First-principles data

| Crystal | Space group | System | Functional | Remark | Result | measured |
|---|---|---|---|---|---|---|
| Ge5Si6C5 | Cm, #8 | under 4 GPa pressure | GFN1-xTB (tight binding) | - | cell volume per atom 15.2 Å3/atom | - |
| InLiSe2 | P-4m2, #115 | - | DFT-r2SCAN | - | cell volume per atom 26.2 Å3/atom | - |
| NbTa2C3 | P-62m, #189 | - | rSCAN | - | computed band gap Eg 0.00 eV | - |
| AlGaO3 | R-3, #148 | uniaxial strain ε = -1.2% along [0001] | HSE06@PBE | - | computed minimum vertical band gap 5.559 eV | AlGaO3 (alloy, R-3c): band gap = 6.45 eV (film, XPS energy-loss onset) |
| L11 PdPt | R-3m, #166 | (0001) biaxial strain, ε∥ = -3%, ε⊥ = 0 | EAM (force field) | - | strain energy per atom 56.71 meV/atom; mean biaxial stress (tension positive) -22.15 GPa | - |
| Sc2Cs2SO3 | R-3m, #166 | - | DFT-PBE | - | enthalpy of formation -2.43 eV per atom | - |
| Hf5CN4 | R-3m, #166 | - | SevenNet-l3i5 (machine-learned potential) | - | elastic constant C44 143.1 GPa; Poisson's ratio (Hill) 0.288; polycrystalline longitudinal elastic wave velocity vl 5.621 km s⁻¹; S-wave velocity of the polycrystalline material 3.067 km s⁻¹; Debye temperature from elastic constants 446.6 K | - |
| Al2Ga4N5P | P3m1, #156 | - | SevenNet-0 (machine-learned potential) | - | cell volume per atom 12.6 Å3/atom | - |
| CoFeB | Ima2, #46 | - | PET-OMat-S (machine-learned potential) | - | modulus of rigidity (Hill average) 122.6 GPa; Hill Young's modulus EH 314.5 GPa; Poisson's ratio (Hill) 0.283; polycrystalline longitudinal elastic wave velocity vl 7.187 km s⁻¹; S-wave velocity of the polycrystalline material 3.956 km s⁻¹; Debye temperature from elastic constants 634.1 K | - |
| OsSbSe | P21/c | +1.6% biaxial strain in the (001) plane | CHGNet 0.3.0 (machine-learned potential) | - | strain energy per atom 4.079 meV/atom; mean biaxial stress (tension positive) 2.024 GPa | - |
| Li2CuTlAs2 | R3m | at 10 GPa | PET-MAD-S 1.6 (machine-learned potential) | - | cell volume per atom 16.6 Å3/atom | - |
| wurtzite InP | - | shear strain of +2.25% between the [11-20] and [1-100] directions | PET-OMat-S (machine-learned potential) | without LO-TO splitting | ω_max(Γ) 312 cm⁻¹ | unstrained InP (zinc blende, F-43m): highest zone-centre phonon = 302 cm⁻¹ (confocal micro-Raman) |